Calculated properties

Pb<sub>4</sub>MgSSe<sub>4</sub> (R3m, rhombohedral) by GGA-PBEsol -> volume 33.9 Å³/atom
NiIn2 (P4/mmm) by GGA-PBEsol -> elastic constant C13 67.29 GPa, elastic constant C33 170.6 GPa, elastic constant C44 33.87 GPa, Poisson's ratio (Hill average) 0.303, longitudinal speed of sound in a polycrystal 4.222 km/s, transverse speed of sound in a polycrystal 2.244 km/s
Ca<sub>2</sub>NaKCl<sub>2</sub>Br<sub>4</sub> (Amm2, orthorhombic) by GW (G0W0@HSE06) -> theoretical band gap 7.23 eV
Au<sub>2</sub>Nb (P6/mmm, hexagonal) by GGA-PBEsol -> volume 16.8 Å³/atom; vs experiment: volume = 16.69 Å³/atom (diffraction)
BaBi2S4 (R-3m) by rVV10 -> bulk modulus 40 GPa
FrBe2BO3F2 (R32), +2% biaxial strain in the (0001) plane by DFT-LDA -> theoretical smallest direct gap 5.385 eV
Al<sub>3</sub>InAs<sub>2</sub>Sb<sub>2</sub> (Cm, monoclinic) by r²SCAN -> hole mass (harmonic mean over directions) 0.222 m_e
Fe<sub>2</sub>CrCSn (P4/mmm, tetragonal) by GGA-PBEsol -> theoretical band gap 0.00 eV